DFT results

Calculations on triclinic C14H18BrClN2 (P-1, #2) with r2SCAN+rVV10 yield a calculated smallest direct gap of 3.71 eV.
Calculations on triclinic C9H14Br4 (P-1, #2) with HSE06 hybrid DFT yield a calculated smallest direct gap of 4.85 eV and a calculated Eg^SOC of 4.73 eV.
With HSE06 hybrid DFT, we obtain for triclinic Rb4CmF10 (P-1, #2) a calculated smallest direct gap of 1.23 eV and a calculated Eg^SOC of 1.26 eV.
In experiments on MgTe (F-43m), the band gap is 3.5 eV (quoted in the Experimental column of Table 1). In experiments on MgTe (phase not stated), the band gap is 3.6 eV. Calculations on tetragonal MgTe (P4/nmm, #129) with HSE06 hybrid DFT yield a calculated smallest direct gap of 2.58 eV, a calculated Eg^SOC of 2.38 eV and a calculated direct band gap with SOC of 2.38 eV.
With HSE06 hybrid DFT, we obtain for Ba4ZrSe6 (R-3c) a calculated smallest direct gap of 2.36 eV, a calculated Eg^SOC of 2.14 eV and a calculated direct band gap with SOC of 2.23 eV.
With HSE06 hybrid DFT, we obtain for diamond-cubic Ge (Fd-3m) a calculated smallest direct gap of 0.77 eV and a calculated Eg^SOC of 0.68 eV.
With HSE06 hybrid DFT, we obtain for cubic BaCu3Mn4O12 (Im-3, #204) a calculated smallest direct gap of 0.63 eV.
Calculations on monoclinic CeYO2Se (Cm, #8) with HSE06 hybrid DFT yield a calculated smallest direct gap of 3.14 eV.
Calculations on CaMgCdCl6 (P-31c) with r2SCAN+rVV10 yield a calculated smallest direct gap of 5.03 eV.
Calculations on triclinic Gd2(C2O4)(HPO3)2·4H2O (P-1, #2) with HSE06 hybrid DFT yield a calculated smallest direct gap of 5.64 eV.
Calculations on tetragonal Cs2SnBr5F (I4mm, #107) with r2SCAN+rVV10 yield a calculated smallest direct gap of 2.11 eV and a calculated Eg^SOC of 2.06 eV.
Calculations on triclinic C11H14OS (P-1, #2) with HSE06 hybrid DFT yield a calculated smallest direct gap of 4.24 eV and a calculated Eg^SOC of 4.14 eV.